DFT results

rev-vdW-DF2 run on beta-InSe, (0001)-plane biaxial strain: -2% finished: average volume per atom = 29.2 Å3/atom
GGA-PBEsol run on BaCaCo2Si2 (space group P4mm) finished: average volume per atom = 21.6 Å3/atom
PET-OMat-S (machine-learned potential) run on omega-phase Ti finished: average volume per atom = 17.1 Å3/atom [lab value: Ti (P63/mmc): volume = 17.66 Å³/atom (diffraction)]
PET-MAD-S 1.6 (machine-learned potential) run on Ti15Al6Bi2As (space group Fmmm) finished: bulk modulus K = 106 GPa
r²SCAN+D3(BJ) run on C14H4Se12 (space group P-1), constrained to the C14H4S12 lattice finished: hole effective mass m_h* harmonically averaged over directions = 1.115 m_0
optPBE-vdW run on Pb2MgSTeSe (space group Cm) finished: formation energy per atom = -0.75 eV per atom
QSGW run on LaF3 (space group P6_3/mmc), -2% uniaxial strain parallel to [0001] finished: onset of the high-absorption region (α ≥ 10/μm) = 13.19 eV, R at 589 nm = 4.454 %, refractive index at 589 nm = 1.535, k at 589 nm = 0.000, refractive index at 193 nm = 1.585, k at 193 nm = 0.000 [lab value: unstrained LaF3 (P-3c1): refractive index = 1.6 (single crystal, at 550 nm, birefringent)]
GGA-PBEsol run on LaCoGe (space group P4/nmm), spins alternating (110) planes finished: magnetic moment per atom = 0.00 μB/atom